r2SCAN run on Fe4 Pd1 Ru1 [No. 67] finished: total magnetic moment per atom = 2.1 μB per atom
PBE run on rock-salt ScN [No. 225], uniaxial strain ε = -0.8% along [110] finished: volume = 11 A^3/atom [measured: unstrained ScN (Fm-3m): volume = 10.94 Å³/atom (diffraction)]